{"compound": "epsilon-Bi2O3", "space_group": "Pccn, no. 56", "system": "+1% equibiaxial strain in (100)", "method": "HSE06@PBE", "computed smallest direct gap [eV]": 3.361, "expt.": "unstrained Bi2O3 (β, tetragonal, P-421c): band gap = 2.58 eV"}
{"compound": "InYTeSe", "space_group": "Ima2", "method": "DFT-r2SCAN", "electron band mass [m_e]": 0.50}
{"compound": "cubic Ga16Ni7Ti6", "space_group": "Fm-3m, no. 225", "system": "under 6 GPa", "method": "DFT-PBEsol", "average volume per atom [A^3/atom]": 13.3}
{"compound": "SrPbSe2", "space_group": "R-3m", "method": "MACE-MPA-0 (machine-learned potential)", "formation energy from the elements [eV/atom]": -1.31}
{"compound": "cubic AgBiPd2", "space_group": "Fm-3m, no. 225", "method": "DFT-PBEsol", "elastic stiffness constant C44 [GPa]": 52.61, "Poisson's ratio νH in the Hill approximation": 0.412}
{"compound": "orthorhombic O8Sn3Ti", "space_group": "Fmm2, no. 42", "system": "under 3 GPa", "method": "DFT-PBEsol", "a-axis length [Å]": 6.234, "b-axis length [Å]": 14.78, "lattice parameter c [Å]": 13.85, "mass density [g/cm3]": 2.769, "mean distance to the closest neighbouring atom [Å]": 1.853}
{"compound": "cubic BaF2", "system": "+1.6% uniaxial deformation along [111]", "method": "DFT-PBE", "min. optical phonon freq. at Γ (imag. as negative) [cm^-1]": 154.4, "average electronic part of the relative permittivity": 2.326, "expt.": "unstrained BaF2 (Fm-3m): electronic permittivity = 2.16"}
{"compound": "CuPt-ordered Ga0.5Al0.5As", "method": "DFT-PBEsol", "average volume per atom [A^3/atom]": 23.0}
{"compound": "tetragonal GaInNSb", "space_group": "P4/mmm, no. 123", "method": "DFT-PBEsol", "remark": "without LO-TO splitting", "highest phonon wavenumber at q = 0 (without LO–TO splitting) [cm^-1]": 262}
{"compound": "tetragonal Ge2Si2VW", "space_group": "P4/mmm, no. 123", "system": "(001) plane strained biaxially by +2%, remaining dimensions unchanged", "method": "optB88-vdW", "N(E) within ~0.2 eV of EF [states/eV per atom]": 0.383, "strain energy [meV/atom]": 12.88, "mean in-plane normal stress in the tension-positive convention [GPa]": 6.754}
{"compound": "cubic Cs2I6Zr", "space_group": "Fm-3m, no. 225", "system": "(001) plane strained biaxially by +1.6%, remaining dimensions unchanged", "method": "DFT-PBEsol", "computed smallest direct gap [eV]": 1.706}
{"compound": "3R-MoSSe", "space_group": "R3m, no. 160", "system": "+2% uniaxial deformation along [11-20]", "method": "rev-vdW-DF2", "remark": "doubtful", "electron band mass [m_e]": 0.69}
{"compound": "S2Sn", "system": "two-dimensional structure", "method": "HSEsol", "computed energy gap [eV]": 2.32}
{"compound": "cubic perovskite O3PbZr", "method": "DFT-PBE", "average volume per atom [A^3/atom]": 14.7, "expt.": "O3PbZr (Pbam): volume = 14.27 Å³/atom (100 K, diffraction)"}
{"compound": "Ti3AlC2", "space_group": "P63/mmc", "system": "-1% biaxial strain in the (0001) plane", "method": "DFT-PBEsol", "average volume per atom [A^3/atom]": 12.2}
{"compound": "wurtzite SiGe", "space_group": "P63mc", "system": "+3% biaxial strain in the (0001) plane", "method": "Tersoff (force field)", "average volume per atom [A^3/atom]": 22.3}